First-principles data

| Compound | Space group | Case | measured | Method | Remark | Result |
|---|---|---|---|---|---|---|
| K2Sn2O3 | Pmmn | - | K2Sn2O3 (rhombohedral, R-3m): density = 3.98 g/cm³ | r2SCAN meta-GGA | - | crystallographic density D_x 4.11 g/cm³; energy above the convex hull of competing phases -54 meV per atom; E_coh 3.98 eV atom⁻¹ |
| Al1 Ga1 Se3 | Cc | - | - | r²SCAN+rVV10 | - | electron density-of-states effective mass 0.23 m₀; effective electron mass m_n* in the direction of lowest mass 0.18 m₀; heaviest principal electron mass 0.28 m₀; splitting between the lowest and next conduction bands at the conduction band minimum 0.36 eV; DOS effective mass m_d* for holes 2.49 m₀; hole effective mass in the lightest direction 0.52 m₀ |
| Ge2 Li2 Pt2 Zn1 | Pmm2 | wavelength: 633, thickness: 10 | - | DFT (PBEsol) | - | plasma energy (minimum over polarisation directions) 6.20 eV; plasma frequency anisotropy ω_p,mid/ω_p,max along the principal axes 0.98; reflectance at 633 nm 79 %; plasmonic quality factor −ε_1/ε_2 at 633 nm 2.04; lightness L* 83; redness (a*) 6 |
| CaC2 | Immm | - | CaC2 (I4/mmm): formation enthalpy = -62.7 kJ/mol (298 K) | r²SCAN+rVV10 | - | heat of formation 0.08 eV atom⁻¹ |
| Br6 Pb1 | C2/m | - | - | r2SCAN meta-GGA | - | average volume per atom 35.4 Å³/atom |
| Al1 Cl4 Rb1 | I4_1/a | - | - | r²SCAN+rVV10 | - | heat of formation -2.09 eV atom⁻¹ |
| Al1 Sb1 Se1 Zn1 | R3m | - | - | HSE06 hybrid DFT | - | calculated smallest valence-to-conduction band separation at the same k-point 0.96 eV; crystallographic density D_x 4.60 g/cm³; energy above the convex hull of competing phases 26 meV per atom |
| Li1 Mg2 Zr1 | P4/mmm | - | - | DFT (PBE) | - | crystallographic density D_x 2.85 g/cm³; energy above the convex hull of competing phases 50 meV per atom; E_coh 2.69 eV atom⁻¹; total DOS at the Fermi energy 0.86 per eV per atom |
| Ca1 Cd5 Li2 Mg2 | P4/mmm | - | - | r2SCAN meta-GGA | - | total magnetic moment per atom 0.00 μB per atom |
| Al6 P8 Y1 Zn2 | R-3m | - | - | r2SCAN meta-GGA | - | total magnetic moment per atom 0.00 μB per atom |
| niobyl phosphate | P2/m | - | NbPO5 (P4/n): volume = 11.97 Å³/atom (diffraction) | r2SCAN meta-GGA | - | average volume per atom 14.8 Å³/atom |
| Ru1 Si1 Ti1 | Pnma | - | - | r²SCAN+rVV10 | - | crystallographic density D_x 6.84 g/cm³; energy above the convex hull of competing phases 58 meV per atom; E_coh 6.35 eV atom⁻¹; total DOS at the Fermi energy 0.22 per eV per atom |
| PdAl | P213 | - | - | r2SCAN meta-GGA | - | flat-surface solar absorptance 43 %; plasmonic quality factor −ε_1/ε_2 at 633 nm 0.20; reflectance at 633 nm 56 %; light transmittance τ_v of a layer of thickness 10 nm under daylight illumination 35 %; reflectivity difference ΔR between polarisations at λ = 633 nm 0 points; plasma frequency anisotropy ω_p,mid/ω_p,max along the principal axes 1 |
| NaMnAs | P4/nmm | - | - | r2SCAN meta-GGA | - | CBM effective mass 1.36 m₀ |
| Cl1 Cs1 O3 U1 | P2_1/m | - | - | HSE06 hybrid DFT | - | calculated electronic band gap 3.83 eV |
| La2 Ni12 P5 | P2_1/m | - | - | r2SCAN meta-GGA | - | crystallographic density D_x 7.60 g/cm³; energy above the convex hull of competing phases 0 meV per atom; E_coh 4.96 eV atom⁻¹; total DOS at the Fermi energy 0.67 per eV per atom |
| Ag1 Bi1 Br2 S1 | Cmcm | - | - | r²SCAN+rVV10 | - | total magnetic moment per atom 0.00 μB per atom |
| vanadyl arsenate | P4/n | - | - | r²SCAN+rVV10, averaged at 300 K | - | direction-averaged hole mass 4.70 m₀ |
| As1 Ba3 Br3 | Pmmm | - | - | r²SCAN+rVV10 | - | total magnetic moment per atom 0.00 μB per atom |
| Bi1 Cs2 H2 In1 | Imm2 | gap: own, wavelength: 589, thickness: 500 | - | r2SCAN meta-GGA | - | birefringence at a wavelength of 589 nm 1.342 |
| RbTl3Br4 | Pm-3m | - | - | r²SCAN+rVV10 | - | average volume per atom 36.8 Å³/atom |
| B3 Na3 O9 Sm2 | Ama2 | - | - | r2SCAN meta-GGA | without LO-TO splitting | ω_max(Γ) 1375 1/cm |
| Cu1 Li1 Ru1 Si1 | P4_2/mmc | - | - | r2SCAN meta-GGA | - | average volume per atom 11.6 Å³/atom |
| Cu1 Na1 Sn4 Te5 | I-4 | - | - | r2SCAN meta-GGA | - | heat of formation -0.33 eV atom⁻¹ |